Calculated properties

compound; symmetry; system; measured; functional; remark; result
BiSbTe3; R3m, no. 160; atomically thin sheet, 1-layer slab; -; HSE06 hybrid DFT; doubtful; EA 4.2 eV
CdZnP2S6; C2, no. 5; atomically thin sheet, 1-layer slab; -; PBE+D3(BJ); -; E_vac − E_VBM 6.1 eV
TiVGe2Si2; F222, no. 22; -; -; PET-MAD-S 1.6 (machine-learned potential); -; volume per atom 14 A^3/atom
CuAu-ordered Ga2PAs; P-4m2; neutral H interstitial, 32-atom cell; undoped Ga2PAs (alloy, F-43m): band gap = 2.0 eV (300 K); revPBE; doubtful: the moment doesn't fit the electron count, so bands are partly filled on this k-mesh; "computed largest gap near EF 0.901 eV; computed E_LUMO − E_HOMO 0.000 eV"